Calculated properties

SevenNet-0 (machine-learned potential) run on YTaO4 (P-4m2), at 7.5 GPa finished: atomic volume = 11 Å^3/atom; vs experiment: YTaO4 (P2/c) at ambient pressure: volume = 12.25 Å³/atom (diffraction)
MACE-MPA-0 (machine-learned potential) run on AgAuAl2O4 (P-6m2) finished: atomic volume = 12 Å^3/atom
DFT-PBEsol run on Ba3WO6 (Fm-3m), at 15 GPa finished: atomic volume = 15 Å^3/atom
DFT (r2SCAN) run on TiVO₄ (I-4m2), ε_biax = +1.5% in the (001) plane finished: atomic volume = 11 Å^3/atom
DFT-PBEsol run on NiSbO2 (C2221), spins alternating (001) planes finished: atomic volume = 13 Å^3/atom
r2SCAN+rVV10 run on UCo₂Ni₂In (P-4m2) finished: atomic volume = 14 Å^3/atom
DFT (r2SCAN) run on LuCu6N8 (Fm-3m) finished: atomic volume = 13 Å^3/atom
DFT (LDA) run on Sr₂ScPt₄Ga₃ (P-4m2) finished: atomic volume = 19 Å^3/atom
DFT-PBEsol run on Co4NiCu3 (R-3m), -0.5% biaxial strain in the (10-10) plane finished: atomic volume = 11 Å^3/atom
CHGNet 0.3.0 (machine-learned potential) run on NiGe (Pm-3m) (remark: doubtful: it relaxed to a cell whose proportions differ from the given one's by over 8%) finished: atomic volume = 13 Å^3/atom; vs experiment: NiGe (Pnma): volume = 13.40 Å³/atom (diffraction)
hybrid DFT (HSE06) run on SnAu₂SbBi₂ (Cm), at p = 3 GPa (remark: doubtful: it relaxed to a cell whose proportions differ from the given one's by over 8%) finished: atomic volume = 26 Å^3/atom
DFT (r2SCAN) run on Zr4N3 (R3m), -1.6% biaxial strain in the (0001) plane finished: atomic volume = 14 Å^3/atom
DFT (r2SCAN) run on TiMo15 (Pm-3m) finished: atomic volume = 16 Å^3/atom
MACE-MPA-0 (machine-learned potential) run on Mg₃MoN₄ (C2/m) finished: atomic volume = 13 Å^3/atom
DFT (LDA) run on TaP (I4₁md), uniaxial [001] strain of +1% finished: atomic volume = 15 Å^3/atom
r2SCAN+rVV10 run on Ba₂PdSe (R-3m) finished: atomic volume = 35 Å^3/atom
DFT (r2SCAN) run on Cu₂SnTe₃ (Imm2), at p = 3 GPa finished: atomic volume = 27 Å^3/atom
hybrid DFT (HSE06) run on Na₂ZrSeO₆ (R-3), ε_biax = +1% in the (0001) plane finished: atomic volume = 11 Å^3/atom
rVV10 run on TiSn2NbSe8 (P3m1), -3% biaxial strain in the (0001) plane finished: atomic volume = 24 Å^3/atom
hybrid DFT (HSE06) run on stannite-type Cu₂HgGeS₄, ε_biax = -1% in the (110) plane finished: atomic volume = 20 Å^3/atom; vs experiment: unstrained Cu2HgGeS4 (I-42m): volume = 19.84 Å³/atom (diffraction)
HSE06+D3(BJ) run on 1T-NbS₂ (P-3m1), at p = 2 GPa finished: atomic volume = 17 Å^3/atom
PET-MAD-S 1.6 (machine-learned potential) run on Cd₅S₂SeTe₂ (I4mm) finished: atomic volume = 26 Å^3/atom
PET-OMat-S (machine-learned potential) run on BaPd2S4 (P21/m), +0.8% biaxial strain in the (001) plane finished: atomic volume = 23 Å^3/atom
MACE-MPA-0+D3(BJ) (machine-learned potential) run on Sn₂PtS₃Se₃ (P3m1), ε_biax = -0.8% in the (0001) plane finished: atomic volume = 22 Å^3/atom